DFT results

Formula	Space group	Method	Estimated Eem (Ce³⁺, 5d→4f) [eV]
Li4Sr3Si2N6	C2/m	an estimate of Ce³⁺'s light (PBEsol ΔSCF and a learned potential's force constants, scaled to measurement)	2.14
shortite Na2Ca2(CO3)3	-	an estimate of Ce³⁺'s light (r²SCAN+U ΔSCF and a learned potential's force constants, scaled to measurement)	3.49
Ca3Al2O6	I4/mmm	an estimate of Ce³⁺'s light (r²SCAN+U ΔSCF and a learned potential's force constants, scaled to measurement)	1.51
YAlGeO5	Pbam	an estimate of Ce³⁺'s light (r²SCAN+U ΔSCF and a learned potential's force constants, scaled to measurement)	3.02
Ca2SF2	P-3m1	an estimate of Ce³⁺'s light (r²SCAN+U ΔSCF and a learned potential's force constants, scaled to measurement)	3.02
Ca10Si3O12(SO4)3F2	P-6	an estimate of Ce³⁺'s light (r²SCAN+U ΔSCF and a learned potential's force constants, scaled to measurement)	2.92
Ba2Cd2(PO4)2(SeO3)	P21/c	an estimate of Ce³⁺'s light (r²SCAN+U ΔSCF and a learned potential's force constants, scaled to measurement)	3.52
Sr4As2O	I4/mmm	an estimate of Ce³⁺'s light (r²SCAN+U ΔSCF and a learned potential's force constants, scaled to measurement)	1.91
GdHO	F-43m	an estimate of Ce³⁺'s light (PBEsol ΔSCF and a learned potential's force constants, scaled to measurement)	2.32
Tl2LaCl5	Pnma	an estimate of Ce³⁺'s light (r²SCAN+U ΔSCF and a learned potential's force constants, scaled to measurement)	3.63
Y2ZnS4	Pnma	an estimate of Ce³⁺'s light (r²SCAN+U ΔSCF and a learned potential's force constants, scaled to measurement)	2.29
Sr2OsH6	Fm-3m	an estimate of Ce³⁺'s light (r²SCAN+U ΔSCF and a learned potential's force constants, scaled to measurement)	3.01
GdMoO4F	P21/c	an estimate of Ce³⁺'s light (PBEsol ΔSCF and a learned potential's force constants, scaled to measurement)	2.53
Gd2ZrO5	Pnma	an estimate of Ce³⁺'s light (PBEsol ΔSCF and a learned potential's force constants, scaled to measurement)	2.71
BaGd2Si3O10	P21/m	an estimate of Ce³⁺'s light (r²SCAN+U ΔSCF and a learned potential's force constants, scaled to measurement)	3.41
GdICl2	P21/m	an estimate of Ce³⁺'s light (PBEsol ΔSCF and a learned potential's force constants, scaled to measurement)	3.20
Sr2BN2I	P21/m	an estimate of Ce³⁺'s light (PBEsol ΔSCF and a learned potential's force constants, scaled to measurement)	2.62
CsLaP2S6	P21/c	an estimate of Ce³⁺'s light (PBEsol ΔSCF and a learned potential's force constants, scaled to measurement)	3.20
Gd2SiO5	P21/c	an estimate of Ce³⁺'s light (PBEsol ΔSCF and a learned potential's force constants, scaled to measurement)	3.28
Ba4Mg(CN2)4F2	P21/c	an estimate of Ce³⁺'s light (r²SCAN+U ΔSCF and a learned potential's force constants, scaled to measurement)	3.34
BaThCl6	P-6	an estimate of Ce³⁺'s light (r²SCAN+U ΔSCF and a learned potential's force constants, scaled to measurement)	3.98
Sr3SiO5	I4/mcm	an estimate of Ce³⁺'s light (r²SCAN+U ΔSCF and a learned potential's force constants, scaled to measurement)	2.43
Sr2AlO3Br	P4/nmm	an estimate of Ce³⁺'s light (r²SCAN+U ΔSCF and a learned potential's force constants, scaled to measurement)	3.17
La4Al6O15	C2/c	an estimate of Ce³⁺'s light (r²SCAN+U ΔSCF and a learned potential's force constants, scaled to measurement)	3.58